Simulation summary

[hybrid DFT (HSE06)] orthorhombic ZnGeN2 (space group Pna21), +1.5% uniaxial strain along [100]: calculated band gap = 3.2 eV [measured: unstrained ZnGeN2 (Pna21): band gap 3.42 eV (powder)]
[rMS-RPBEl] Ba3As2Sb (space group P-62m): atomic volume = 40 Å3/atom
[r2SCAN+SOC] IrCu5 (space group P4/mmm): DOS within ~0.2 eV of E_F = 0.524 states/eV per atom
[PET-OMat-S (machine-learned potential)] Mo4SiC2P (space group P-6m2) (remark: without LO-TO splitting): highest phonon wavenumber at q = 0 (without LO–TO splitting) = 567 1/cm